Simulation summary

## barium nickelate (P63mc, No. 186)
PBEsol results
calculated smallest direct gap: 1.206 eV

## PbAgTeF (P4/nmm, No. 129)
SOGGA results
remark: without LO-TO splitting
highest zone-center phonon frequency: 226 cm⁻¹

## Mn4FeIr3 (I4/mmm)
r²SCAN results
bulk modulus: 175 GPa

## C6H10Te6 (C2), at 6 GPa
rVV10 results
calculated band gap: 0.00 eV

## CrCdO6I (P-31c, No. 163), ferromagnetic order
r²SCAN results
lattice constant a: 5.115 Å
lattice constant c: 9.651 Å
density: 5.883 g/cm³
mean distance to the nearest neighbour: 1.947 Å

## Ba2PbTeO6 (C2/m, No. 12)
LDA results
calculated smallest direct gap: 2.777 eV

## RbCoO6I (P312)
r²SCAN results
formation energy: -0.93 eV per atom

## Y6As2P3Te (C2/m, No. 12), same cell size and shape as La6As2P3Te
PBEsol results
density of states within about 0.4 eV of the Fermi level: 0.240 states/eV per atom
shear modulus (Hill average): 35.13 GPa
Young's modulus (Hill average): 79.53 GPa
Poisson's ratio (Hill average): 0.132
longitudinal speed of sound in a polycrystal: 4.324 km/s
transverse speed of sound in a polycrystal: 2.815 km/s

## BaIrGeO6 (P312, No. 149)
MACE-MPA-0 (machine-learned potential) results
formation energy: -1.71 eV per atom

## Cu2CdGeTe4 (I-42m), +2.4% biaxial strain in the (001) plane
LDA results
calculated band gap: 0.00 eV

## MgHg3Se4 (Pc), -1% uniaxial strain along [001]
r²SCAN results
energy relative to the unstrained cell: 0.377 meV/atom
uniaxial stress, positive in tension: -0.406 GPa

## SnBr2I2 (C2/c)
rev-vdW-DF2 results
remark: doubtful
hole mass (harmonic mean over directions): 2.011 m_e

## Ba3Ga4Ge2 (C2/m, No. 12)
SevenNet-l3i5 (machine-learned potential) results
shear modulus (Hill average): 16.43 GPa
Young's modulus (Hill average): 42.84 GPa
Poisson's ratio (Hill average): 0.304
longitudinal speed of sound in a polycrystal: 3.310 km/s
transverse speed of sound in a polycrystal: 1.758 km/s
elastic Debye temperature: 190.3 K

## Ga5P3As2 (C2, No. 5), under biaxial strain of -1% in the (010) plane
GFN1-xTB (tight binding) results
energy relative to the unstrained cell: 1.445 meV/atom
mean in-plane stress, positive in tension: -1.022 GPa

## WSbS5 (C2/c, No. 15)
AM05 results
remark: doubtful: it includes the strain energy of another functional's geometry
formation energy: -0.11 eV per atom

## RbMgP (P4/nmm, No. 129)
r²SCAN results
elastic Debye temperature: 287.3 K

## Zr2RuPt3Si4 (P-4m2, No. 115), at a pressure of 20 GPa
PET-OMAD-S (machine-learned potential) results
volume: 14.4 Å³ per atom

## C6H12N2Te4 (P-1, No. 2)
HSE06+D3 results
volume: 13.4 Å³ per atom

## Ag3PTe2S2 (Pc)
PBEsol results
hole mass (harmonic mean over directions): 0.653 m_e

## SrHOI (C2/m, No. 12)
PBE0-1/3 results
calculated band gap: 6.19 eV

## In3Au2Sb3P2 (C2/m, No. 12)
PET-MAD-S 1.6 (machine-learned potential) results
formation energy: 0.02 eV per atom

## SrSiOSe2 (P212121, No. 19)
PBEsol results
elastic Debye temperature: 251.4 K

## HgAt2 (I-42d, No. 122)
r²SCAN results
mean electron effective mass: 0.18 electron masses

## copper iron sulfide (I-4, No. 82), +3% [001] uniaxial strain
PBEsol results
density of states within about 0.2 eV of the Fermi level: 0.338 states/eV per atom
largest spin moment on one atom: 2.776 μB
energy relative to the unstrained cell: 1.970 meV/atom
uniaxial stress, positive in tension: 1.272 GPa
experiment: unstrained CuFeS2 (chalcopyrite, tetragonal, I-42d): ordered moment 3.85 μB (for Fe, powder neutron diffraction)